formula  space group  system  method  remark  result  measured
Ta3Ni2Si  Fd-3m  neutral tantalum-on-nickel antisite, 24-atom cell, μ_i = μ_i(pure element)  PBEsol  -  defect formation energy 1.9 eV  -
GeSn2Si3N8  Pm  -  PBEsol  doubtful: the cell and its end members may not have kept one structure  energy of mixing from GeSi5N8 and GeSn5N8 in the Pm structure 52.81 meV/atom  -
HfWIr2O8  Pmmm  -  MACE-MPA-0 (machine-learned potential)  -  volume 12 Å³/atom  -
orthorhombic PtSi  Pnma  (010) surface, 7.2 Å film  PBEsol  -  surface energy 1.7 J/m2  -
GeSiO4  Cmmm  (100)-oriented surface, 12.1 Å thin film  rigid-ion Morse (force field)  -  surface energy 2.0 J/m2  -
TiGe2O6  C2  (001) surface, 17.3 Å film  HSE06  -  electron affinity 4.1 eV  -
SnS  Pnma  -  rVV10  doubtful: it includes the strain energy of another functional's geometry  energy of formation -0.6 eV/atom  formation enthalpy = -100 kJ/mol (298 K)
PbSi3C3Sn  -  neutral silicon-on-carbon antisite (site 2 of 3) in a sheet, calculated in a cell of 32 atoms  PBE  doubtful  density of states within about 0.4 eV of the Fermi level 0.174 states/eV per atom  -
Li2TaNbO6  R3  neutral interstitial oxygen, 40-atom cell, μ_i = μ_i(pure element)  PBEsol  -  defect formation energy 1.5 eV  -
InGaAlN3  Cm  (010) surface, 6.5 Å film  PBEsol  -  mean distance to the nearest neighbour 1.891 Å; distance between the film's outermost nuclei 5.019 Å; shortest distance between two atoms 1.795 Å  -
cinnabar-type HgSe  P3121  (10-10) surface, 9.8 Å film  PBEsol  -  mean distance to the nearest neighbour 2.519 Å; distance between the film's outermost nuclei 8.827 Å; shortest distance between two atoms 2.498 Å  -
CdCl2  R-3m  sheet, 3 layers  LDA  -  ionization energy 8.2 eV  -
In4GaPAs4  Imm2  -  SevenNet-0 (machine-learned potential)  -  bulk modulus 47 GPa  -
WSiGe  P3212  (0001)-oriented surface, 4.5 Å thin film  HSE06  doubtful  work function 4.6 eV  -
ε-Ag3Sn  Pmmn  (100) surface, 11.9 Å film  PBEsol  -  density of states within about 0.2 eV of the Fermi level 0.287 states/eV per atom  -
Nb2CrFe  P4/mmm  (110)-oriented surface, 8.6 Å thin film  PBEsol  -  surface energy 2.7 J/m2  -
Sn2BiNbO6  R3  free-standing 2D crystal, 2-layer  MS2  -  calculated smallest direct gap 2.291 eV  -
Rb2HfI2Cl4  I4/mmm  -  PBE  doubtful  mean electron mass 1.69 m_e  -
W2AlSi3  P4mm  (110)-oriented surface, 4.6 Å thin film  PBE  -  density of states within about 0.2 eV of the Fermi level 0.568 states/eV per atom  -
tetragonal FeTe  P4/nmm  sheet, 4 layers  PBEsol  -  net moment 1.0 μB/atom  -
YNbB4  Pmmm  neutral niobium vacancy, 24-atom cell, μ_i = μ_i(pure element)  PBEsol  -  defect formation energy 5.4 eV  -
tetragonal HfO2  -  (100)-oriented surface, 10.7 Å thin film  PBEsol  -  surface energy 1.2 J/m2  -
BNbO4  I41/amd  -  PBEsol  -  volume 9 Å³/atom  volume = 8.81 Å³/atom (diffraction)
ZrV2  I41/amd  hafnium-on-zirconium substitution, +2.4% biaxial strain in the (001) plane, 1/8 doping  PBEsol  -  lattice constant a 5.253 Å; lattice constant c 6.997 Å; mean distance from the doped site to its 16 nearest neighbours 3.039 Å; change in volume per atom -0.156 %  -
W2SSe3  P-1  neutral sulfur vacancy, calculated in a cell of 24 atoms  PBE0@PBE  -  calculated widest gap near the Fermi level 1.714 eV; calculated gap between filled and empty levels 1.714 eV  -
TiCo6Si5Ge  P-6m2  -  PET-OMat-S (machine-learned potential)  -  transverse speed of sound in a polycrystal 4.378 km/s; elastic Debye temperature 632.1 K  -
MgCd4ZnSe5S  Pm  -  LDA  -  volume 25 Å³/atom  -
GaBP2  P3m1  neutral phosphorus vacancy (next to 3 B and 1 Ga), calculated in a cell of 36 atoms  LDA  doubtful  calculated gap between filled and empty levels 0.000 eV  -
gamma-Mg2SiO4  -  neutral silicon vacancy, 56-atom cell, μ_i = μ_i(pure element)  r2SCAN+D3(BJ)  -  defect formation energy 17.0 eV  -
Y3LuN4  Pm-3m  -  PBE  doubtful: the gap is so narrow that the bands may be inverted  mean electron mass 0.16 m_e  -
InBiPCl  R3m  free-standing 2D crystal, 2-layer  PBE+D3  doubtful  work function 5.5 eV  -
MgHfO3  I4/mcm  -  r2SCAN  doubtful: it includes the strain energy of another functional's geometry  energy of formation -3.2 eV/atom  -